First-principles data

crystal	space group	system	theory	remark	result	measured
Au3Sn	Pmmn, no. 59	-	PET-OMAD-S (machine-learned potential)	-	bulk modulus 117 GPa	-
Sr2Ag8ZnHg	P-6m2	-	PET-MAD-S 1.6 (machine-learned potential)	-	volume 21.8 Å³/atom	-
Na4SeS	P4/mmm, no. 123	(1,1) superlattice	DFT (LDA)	-	calculated band gap 2.20 eV	-
MgZn2S3	P3m1, no. 156	(0001) biaxial strain, ε = -0.5%	DFT-r2SCAN	-	volume 20.4 Å³/atom	-
Mg3ZnCd	Imm2, no. 44	2 GPa	DFT-r2SCAN	-	density of states within about 0.2 eV of the Fermi level 0.270 states/eV per atom	-
ScPt2Ag	I4/mmm, no. 139	-	DFT-PBEsol	-	density of states within about 0.2 eV of the Fermi level 0.351 states/eV per atom; mean Fermi velocity 6.108 10⁵ m/s; shear modulus (Hill average) 74.80 GPa; Young's modulus (Hill average) 197.1 GPa; elastic constant C11 243.8 GPa; elastic constant C12 133.1 GPa	-
ZrSnPtTe6	Cm, no. 8	-	HSE06+D3(BJ)	-	volume 27.0 Å³/atom	-
La8AgAuAl2	I4/mmm, no. 139	-	DFT-r2SCAN	-	density of states within about 0.4 eV of the Fermi level 0.959 states/eV per atom	-
InPbSb	P63mc, no. 186	-	WC	doubtful	density of states within about 0.2 eV of the Fermi level 0.377 states/eV per atom	-
Zn3SeC3	P-6m2, no. 187	-	SevenNet-l3i5 (machine-learned potential)	-	lowest optical phonon at the zone centre (negative if imaginary) -182.8 cm⁻¹	-
CrAl4	Im-3m, no. 229	-	SevenNet-0 (machine-learned potential)	-	bulk modulus 113 GPa	-
NaScCuAgCl6	R3, no. 146	-	DFT-PBEsol	-	elastic constant C44 9.67 GPa; highest zone-centre vibration of the computed cell 304.7 cm⁻¹; Poisson's ratio (Hill average) 0.352; longitudinal speed of sound in a polycrystal 3.688 km/s; transverse speed of sound in a polycrystal 1.763 km/s; elastic Debye temperature 208.8 K	-
MgZn5S4Se2	P3m1, no. 156	(0001) biaxial strain, ε = -2%	DD-PBE0	-	calculated smallest direct gap 2.951 eV	-
MgZrAuAg	F-43m, no. 216	-	r2SCAN+SOC	-	formation energy -0.43 eV/atom	-
RhPdZnAl	P4mm, no. 99	12 GPa	HISS	-	density of states within about 0.2 eV of the Fermi level 0.184 states/eV per atom; mean Fermi velocity 8.842 10⁵ m/s	-
Ti3Se4Te2	P3m1	on the lattice of Hf3Se4Te2	r2SCAN+D3(BJ)	-	lowest optical phonon at the zone centre (negative if imaginary) 14.35 cm⁻¹	-
Ga4PAsSb2	Amm2, no. 38	-	DFT-HSE06	-	electron effective mass 0.07 m_e	-
NaInS2	P-3m1, no. 164	-	RS-DDH	-	calculated band gap 3.11 eV	NaInS2 (R-3m): band gap 2.3 eV
LiCa4Al3N6	Im-3m	-	DFT-PBEsol	-	formation energy -0.48 eV/atom	-
Sr2AlO3H	I4mm	+3% biaxial strain in the (110) plane, other dimensions held	DFT-r2SCAN	-	static dielectric constant 12.9	-
MgAg2Cu	I4/mmm, no. 139	(110) biaxial strain, ε = +1.2%	DFT-PBEsol	-	calculated band gap 0.00 eV	-
Sc3Co6In2Ga	C2/m, no. 12	-	BEEF-vdW	-	density of states within about 0.4 eV of the Fermi level 0.545 states/eV per atom	-
delafossite CuGaO2	R-3m, no. 166	(10-10) biaxial strain, ε = +0.5%	GW (G0W0 from PBEsol)	-	calculated smallest direct gap 3.028 eV	CuGaO2 (Pna21): optical gap 1.47 eV (at an unstated temperature, by diffuse reflectance, on a powder)
La2Au	Immm, no. 71	-	MACE-MPA-0 (machine-learned potential)	-	highest zone-centre vibration of the computed cell 80.31 cm⁻¹	-